compound & space group & functional & remark & result & experiment \\
\hline
Cr8O48Sc7SrTe8 & P-1, no. 2 & r2SCAN+U & the magnetic order is undecided & maximum magnetic moment on an individual atom 2.38 μ_B; magnetic polarization J 0.00 T; magnitude of the spin polarization at the Fermi level 0.00 %; energy change from FM to the most stable non-FM ordering -4 meV per magnetic atom & - \\
NaSmCoWO6 & P21 & r2SCAN+U & 4f moments left out & maximum magnetic moment on an individual atom 2.61 μ_B; magnetic polarization J 0.00 T; energy change from FM to the most stable non-FM ordering -3 meV per magnetic atom & - \\
trirutile Cr2O6Te & - & r2SCAN+rVV10 & - & maximum magnetic moment on an individual atom 2.35 μ_B; magnetic polarization J 0.00 T; energy change from FM to the most stable non-FM ordering -39 meV per magnetic atom & ordered moment 2.45 μB (for Cr, 4.2 K) \\
CCoY2 & Immm, no. 71 & r2SCAN+rVV10 & - & maximum magnetic moment on an individual atom 1.10 μ_B; magnetic polarization J 0.00 T; magnitude of the spin polarization at the Fermi level 0.00 %; energy change from FM to the most stable non-FM ordering -45 meV per magnetic atom & - \\
thiospinel MnS4Sc2 & - & r²SCAN & - & maximum magnetic moment on an individual atom 4.22 μ_B; magnetic polarization J 0.00 T; energy change from FM to the most stable non-FM ordering -7 meV per magnetic atom & ordered moment 5.27 μB (cubic spinel, single crystal, for Mn, 1.38 K, single-crystal neutron diffraction refinement) \\
LaMn2GeN & Cmcm & r2SCAN+rVV10 & - & maximum magnetic moment on an individual atom 3.06 μ_B; magnetic polarization J 0.00 T; energy change from FM to the most stable non-FM ordering -237 meV per magnetic atom & - \\
Sc3Ga & P63/mmc & r²SCAN & - & maximum magnetic moment on an individual atom 0.44 μ_B; magnetic polarization J 0.25 T; magnitude of the spin polarization at the Fermi level 73 %; energy change from FM to the most stable non-FM ordering 12 meV per magnetic atom & - \\
NiP6Rh & C2/m, no. 12 & r²SCAN & the magnetic order is undecided & maximum magnetic moment on an individual atom 0.13 μ_B; magnetic polarization J 0.02 T; magnitude of the spin polarization at the Fermi level 5 %; energy change from FM to the most stable non-FM ordering 1 meV per magnetic atom & - \\